Computed values

crystal; symmetry; case; theory; remark; result; experiment
Gd3TiO; P-4m2, no. 115; -; MACE-MPA-0 (machine-learned potential); -; "modulus of rigidity (Hill average) 35.89 GPa; Hill-averaged Young's modulus 92.22 GPa; highest Γ-point phonon frequency of the simulation cell 380.6 cm^-1; νH 0.285; longitudinal sound speed in the polycrystalline material 3.890 km s⁻¹; polycrystalline shear wave velocity 2.134 km s⁻¹"; -
BaHfAs2O8; P-3m1, no. 164; constrained to the BaHfV2O8 lattice; r2SCAN; -; "modulus of rigidity (Hill average) 39.35 GPa; Hill-averaged Young's modulus 98.07 GPa; elastic modulus C11 152.3 GPa; elastic modulus C12 65.93 GPa; elastic modulus C13 23.85 GPa"; -
MgAl2Se4; Ima2, no. 46; ordered, space group C2; PET-OMat-S (machine-learned potential); -; "modulus of rigidity (Hill average) 20.96 GPa; Hill-averaged Young's modulus 53.26 GPa; highest Γ-point phonon frequency of the simulation cell 399.1 cm^-1; E − E(P-42m ordering) 28.18 meV per atom; νH 0.270; longitudinal sound speed in the polycrystalline material 4.282 km s⁻¹"; -
BaFePtP2; F222; -; MACE-MPA-0 (machine-learned potential); -; "modulus of rigidity (Hill average) 38.07 GPa; Hill-averaged Young's modulus 96.46 GPa; highest Γ-point phonon frequency of the simulation cell 325.4 cm^-1; νH 0.267; longitudinal sound speed in the polycrystalline material 3.987 km s⁻¹; polycrystalline shear wave velocity 2.248 km s⁻¹"; -
Nb; Im-3m, no. 229; -; PET-MAD-S 1.6 (machine-learned potential); -; "modulus of rigidity (Hill average) 7.86 GPa; Hill-averaged Young's modulus 23.02 GPa; elastic modulus C11 142.6 GPa; elastic modulus C12 88.74 GPa; elastic modulus C44 2.27 GPa; νH 0.464"; shear modulus = 39 GPa (bcc), Young's modulus = 105 GPa (bcc, 298 K), C11 = 246 GPa (single crystal, 300 K), C12 = 139 GPa (bcc, single crystal), C44 = 28.7 GPa (single crystal, 300 K), Poisson's ratio = 0.38 (bcc, 293 K)
BaYNaSe3; Cmcm, no. 63; -; MACE-MPA-0 (machine-learned potential); -; "modulus of rigidity (Hill average) 18.70 GPa; Hill-averaged Young's modulus 48.26 GPa; νH 0.290; longitudinal sound speed in the polycrystalline material 3.682 km s⁻¹; polycrystalline shear wave velocity 2.001 km s⁻¹; Debye temperature ΘD from the average sound velocity 216.8 K"; -
CoTiN2; P3m1, no. 156; -; PET-OMat-S (machine-learned potential); -; "modulus of rigidity (Hill average) 59.77 GPa; Hill-averaged Young's modulus 164.5 GPa; elastic modulus C11 343.0 GPa; elastic modulus C12 163.5 GPa; elastic modulus C13 149.3 GPa; elastic modulus C33 384.5 GPa"; -
BeCd6S7; R3; -; PET-OMAD-S+D3(BJ) (machine-learned potential); -; "modulus of rigidity (Hill average) 20.17 GPa; Hill-averaged Young's modulus 55.11 GPa; elastic modulus C11 100.5 GPa; elastic modulus C12 53.87 GPa; elastic modulus C13 49.35 GPa; elastic modulus C33 109.7 GPa"; -
Mo3Si4Ge2; C2; -; PET-OMAD-S (machine-learned potential); -; "modulus of rigidity (Hill average) 123.9 GPa; Hill-averaged Young's modulus 306.1 GPa; νH 0.235; longitudinal sound speed in the polycrystalline material 6.990 km s⁻¹; polycrystalline shear wave velocity 4.114 km s⁻¹; Debye temperature ΘD from the average sound velocity 566.7 K"; -
CdAl2SnO6; P-3m1, no. 164; -; MACE-MPA-0+D3(BJ) (machine-learned potential); -; "modulus of rigidity (Hill average) 50.59 GPa; Hill-averaged Young's modulus 133.0 GPa; elastic modulus C11 254.4 GPa; elastic modulus C12 118.1 GPa; elastic modulus C13 104.9 GPa; elastic modulus C33 99.09 GPa"; -
Tl2MgCl2I2; I4/mmm, no. 139; pressure: 1.5 GPa; PBEsol; -; "modulus of rigidity (Hill average) 13.67 GPa; Hill-averaged Young's modulus 36.14 GPa; elastic modulus C11 62.51 GPa; elastic modulus C12 25.92 GPa; elastic modulus C13 17.46 GPa"; -
B2PN; I-42d; -; PET-MAD-S 1.6 (machine-learned potential); -; "modulus of rigidity (Hill average) 221.3 GPa; Hill-averaged Young's modulus 506.8 GPa; elastic modulus C11 495.2 GPa; elastic modulus C12 106.9 GPa; elastic modulus C13 120.3 GPa; elastic modulus C33 457.1 GPa"; -
TiWNiCu; Pm; -; SevenNet-0 (machine-learned potential); doubtful: it relaxed to a cell whose proportions differ from the given one's by over 8%; "modulus of rigidity (Hill average) 48.52 GPa; Hill-averaged Young's modulus 135.4 GPa; νH 0.395; longitudinal sound speed in the polycrystalline material 5.086 km s⁻¹; polycrystalline shear wave velocity 2.119 km s⁻¹; Debye temperature ΘD from the average sound velocity 299.0 K"; -
Na5InF8; C2/m; -; PET-MAD-S 1.6 (machine-learned potential); -; "modulus of rigidity (Hill average) 9.95 GPa; Hill-averaged Young's modulus 27.61 GPa; νH 0.388; longitudinal sound speed in the polycrystalline material 4.192 km s⁻¹; polycrystalline shear wave velocity 1.796 km s⁻¹; Debye temperature ΘD from the average sound velocity 246.8 K"; -
Sn2PbCdSe4; Cmmm, no. 65; -; vdW-DF-cx; -; "modulus of rigidity (Hill average) 25.71 GPa; Hill-averaged Young's modulus 67.30 GPa; νH 0.309; longitudinal sound speed in the polycrystalline material 3.693 km s⁻¹; polycrystalline shear wave velocity 1.942 km s⁻¹; Debye temperature ΘD from the average sound velocity 216.7 K"; -
TiMo; Fd-3m, no. 227; -; PET-OMat-S (machine-learned potential); -; "modulus of rigidity (Hill average) 25.24 GPa; Hill-averaged Young's modulus 72.04 GPa; elastic modulus C11 215.2 GPa; elastic modulus C12 140.0 GPa; elastic modulus C44 19.22 GPa; νH 0.427"; -
Cu2HgSnS2Se2; Ama2, no. 40; -; PET-OMat-S (machine-learned potential); -; "modulus of rigidity (Hill average) 20.65 GPa; Hill-averaged Young's modulus 55.11 GPa; highest Γ-point phonon frequency of the simulation cell 274.5 cm^-1; E − E(Fmm2 ordering) 17.58 meV per atom; νH 0.334; longitudinal sound speed in the polycrystalline material 3.755 km s⁻¹"; -
Ru2CoAl; P4/mmm, no. 123; -; PET-OMat-S (machine-learned potential); -; "modulus of rigidity (Hill average) 92.82 GPa; Hill-averaged Young's modulus 243.8 GPa; elastic modulus C11 365.4 GPa; elastic modulus C12 101.7 GPa; elastic modulus C13 180.6 GPa; elastic modulus C33 299.4 GPa"; -
Ga7As6Sb; R3m, no. 160; -; SevenNet-0 (machine-learned potential); -; "modulus of rigidity (Hill average) 22.94 GPa; Hill-averaged Young's modulus 60.26 GPa; elastic modulus C11 88.02 GPa; elastic modulus C12 38.09 GPa; elastic modulus C13 34.70 GPa; elastic modulus C33 92.77 GPa"; -
Zr5Ru4In; P4/mmm, no. 123; -; PBEsol; -; "modulus of rigidity (Hill average) 67.92 GPa; Hill-averaged Young's modulus 178.6 GPa; elastic modulus C11 303.8 GPa; elastic modulus C12 81.79 GPa; elastic modulus C13 127.0 GPa; elastic modulus C33 188.0 GPa"; -
TiNiPb; Cmcm, no. 63; -; PET-OMat-S (machine-learned potential); -; "modulus of rigidity (Hill average) 41.60 GPa; Hill-averaged Young's modulus 111.3 GPa; highest Γ-point phonon frequency of the simulation cell 230.2 cm^-1; νH 0.338; longitudinal sound speed in the polycrystalline material 4.064 km s⁻¹; polycrystalline shear wave velocity 2.013 km s⁻¹"; -
PbPtO3; Cmcm, no. 63; constrained to the BaPtO3 lattice; MACE-MPA-0 (machine-learned potential); -; "modulus of rigidity (Hill average) 30.14 GPa; Hill-averaged Young's modulus 78.40 GPa; νH 0.301; longitudinal sound speed in the polycrystalline material 3.176 km s⁻¹; polycrystalline shear wave velocity 1.696 km s⁻¹; Debye temperature ΘD from the average sound velocity 232.5 K"; -
Si3Ge2Sn; I-4m2, no. 119; -; PBEsol; -; "modulus of rigidity (Hill average) 46.76 GPa; Hill-averaged Young's modulus 115.8 GPa; elastic modulus C11 143.1 GPa; elastic modulus C12 29.32 GPa; elastic modulus C13 49.99 GPa; elastic modulus C33 120.5 GPa"; -
HfTaFe4; P-3m1; -; MACE-MPA-0 (machine-learned potential); -; "modulus of rigidity (Hill average) 62.53 GPa; Hill-averaged Young's modulus 167.1 GPa; elastic modulus C11 253.8 GPa; elastic modulus C12 123.8 GPa; elastic modulus C13 123.0 GPa; elastic modulus C33 286.3 GPa"; -
ScCo5; P6/mmm, no. 191; -; MACE-MPA-0 (machine-learned potential); -; "modulus of rigidity (Hill average) 67.51 GPa; Hill-averaged Young's modulus 178.7 GPa; elastic modulus C11 253.5 GPa; elastic modulus C12 121.0 GPa; elastic modulus C13 116.6 GPa; elastic modulus C33 304.8 GPa"; -
MgMnF6; P312, no. 149; -; PBEsol; -; "modulus of rigidity (Hill average) 39.64 GPa; Hill-averaged Young's modulus 98.79 GPa; elastic modulus C11 101.0 GPa; elastic modulus C12 36.80 GPa; elastic modulus C13 45.17 GPa; elastic modulus C33 135.8 GPa"; -
Na2PbI4; Imma; -; PET-OMat-S (machine-learned potential); -; "modulus of rigidity (Hill average) 8.97 GPa; Hill-averaged Young's modulus 22.37 GPa; νH 0.246; longitudinal sound speed in the polycrystalline material 2.424 km s⁻¹; polycrystalline shear wave velocity 1.407 km s⁻¹; Debye temperature ΘD from the average sound velocity 136.1 K"; -
IrCuAl; Imma, no. 74; -; MACE-MPA-0 (machine-learned potential); -; "modulus of rigidity (Hill average) 57.30 GPa; Hill-averaged Young's modulus 156.5 GPa; νH 0.365; longitudinal sound speed in the polycrystalline material 5.000 km s⁻¹; polycrystalline shear wave velocity 2.303 km s⁻¹; Debye temperature ΘD from the average sound velocity 316.9 K"; -
Sr2UNiO6; Fm-3m, no. 225; -; CHGNet 0.3.0 (machine-learned potential); -; "modulus of rigidity (Hill average) 25.20 GPa; Hill-averaged Young's modulus 70.72 GPa; elastic modulus C11 196.9 GPa; elastic modulus C12 84.16 GPa; elastic modulus C44 13.69 GPa; νH 0.403"; -
CoCl3; R-3, no. 148; -; r2SCAN+rVV10; -; "modulus of rigidity (Hill average) 18.12 GPa; Hill-averaged Young's modulus 45.54 GPa; elastic modulus C11 104.6 GPa; elastic modulus C12 26.96 GPa; elastic modulus C13 8.27 GPa"; -
Pt8Cu; I4/mmm, no. 139; -; GFN1-xTB (tight binding); -; "modulus of rigidity (Hill average) 15.19 GPa; Hill-averaged Young's modulus 44.29 GPa; elastic modulus C11 196.8 GPa; elastic modulus C12 169.0 GPa; elastic modulus C13 163.0 GPa; elastic modulus C33 199.2 GPa"; -
Cu5Co3Ni6; Cm, no. 8; -; EAM (force field); -; "modulus of rigidity (Hill average) 66.48 GPa; Hill-averaged Young's modulus 172.3 GPa; νH 0.296; longitudinal sound speed in the polycrystalline material 5.095 km s⁻¹; polycrystalline shear wave velocity 2.743 km s⁻¹; Debye temperature ΘD from the average sound velocity 405.5 K"; -